Simulation summary

Compound & Symmetry & Functional & Result & experiment \\
\hline
rock-salt GaN & Fm3̄m, no. 225 & hybrid DFT (HSE06) & theoretical band gap 1.65 eV & GaN (wurtzite, P63mc): band gap 3.4 eV (optical) \\
CsKSe & F-43m & DFT (PBEsol) & Hill shear modulus 5.23 GPa; VRH Young's modulus 14.07 GPa; elastic tensor component C11 25.83 GPa; elastic tensor component C12 9.88 GPa; elastic tensor component C44 3.92 GPa & - \\